HfMnNi2 (Fm-3m, #225) was studied in r²SCAN, where its net magnetic moment equals 1.2 μB/atom.
Within r²SCAN+U, MnNaO4V (P-1, #2) is found to have a net magnetic moment of 0.0 μB/atom.
Sc2Ti2O5Se2 (I4/mmm) was studied in r²SCAN, where its net magnetic moment equals 0.0 μB/atom.
InMnO5Sr2 (Ima2, #46) was studied in r²SCAN+U, where its net magnetic moment equals 0.0 μB/atom.
CuLuSe2 (P3m1, #156) was studied in r²SCAN, where its net magnetic moment equals 0.0 μB/atom.
CoLi4N2 (Pmm2, #25) was studied in r²SCAN, where its net magnetic moment equals 0.0 μB/atom.
Within r²SCAN+rVV10, zirconium tritelluride (P21/m, #11) is found to have a net magnetic moment of 0.0 μB/atom.
Within r²SCAN, Ti3Pt (Pm-3n) is found to have a net magnetic moment of 0.1 μB/atom.
Within r²SCAN, LaNb2O6 (Cmmm, #65) (remark: the magnetic order is undecided) is found to have a net magnetic moment of 0.1 μB/atom.
Within r²SCAN, ordered Ga0.5Al0.5P (R3m, #160) is found to have a net magnetic moment of 0.0 μB/atom.
BaCoHg2O5 (I4/mcm, #140) was studied in r²SCAN, where its net magnetic moment equals 0.0 μB/atom.
Sr3NiPtO6 (R-3c) was studied in r²SCAN+U, where its net magnetic moment equals 0.0 μB/atom.
Within r²SCAN, CoCl2·2H2O (I-4m2) is found to have a net magnetic moment of 0.0 μB/atom. In experiments on CoH4(ClO)2 (C2/m), the saturation moment per atom is 0.3333 μB (in a saturating field, 4 K, magnetization).
Within r²SCAN, As2Ca2MgMn2O2 (I4/mmm, #139) is found to have a net magnetic moment of 0.0 μB/atom.
GeO5SrZr (C2/c, #15) was studied in r²SCAN+rVV10, where its net magnetic moment equals 0.0 μB/atom.
Within r²SCAN, Li2Cu3Al (Pmmm) is found to have a net magnetic moment of 0.0 μB/atom.
SrLaNiO4 (I4mm) was studied in GGA-PBE, where its net magnetic moment equals 0.0 μB/atom.
Within r²SCAN, B6Re2Ta (Cmcm, #63) is found to have a net magnetic moment of 0.0 μB/atom.
Within r²SCAN, Li7Ir6In3 (R-3m) is found to have a net magnetic moment of 0.0 μB/atom.
Within r²SCAN, Cs2HNiO5P (Cc, #9) (remark: the magnetic order is undecided) is found to have a net magnetic moment of 0.2 μB/atom.
CuO6Sr2Ta (R-3, #148) was studied in GGA-PBE, where its net magnetic moment equals 0.0 μB/atom.
Within r²SCANh, AsHgO3 (P-31m, #162) is found to have a net magnetic moment of 0.0 μB/atom.
rubidium telluride (I41/amd, #141) was studied in r²SCAN+rVV10, where its net magnetic moment equals 0.0 μB/atom.
Ba2LuNbO6 (C2/m, #12) was studied in r²SCAN, where its net magnetic moment equals 0.0 μB/atom.